PBE run on TiSi2 (Fm-3m) finished: atomic volume = 17.6 Å3/atom [measured: TiSi2 (Fddd): volume 14.14 Å³/atom (diffraction)]
r2SCAN run on MoB2 (P63/mmc) finished: atomic volume = 9.5 Å3/atom [measured: MoB2 (P6/mmm): volume 8.14 Å³/atom (diffraction)]
PBE run on In2B5AlN8 (#156), ε_biax = -1% in the (0001) plane finished: atomic volume = 8.6 Å3/atom
r2SCAN+D3(BJ) run on Mo2SSe2Te (#11), ε_biax = +2.4% in the (001) plane finished: atomic volume = 22.2 Å3/atom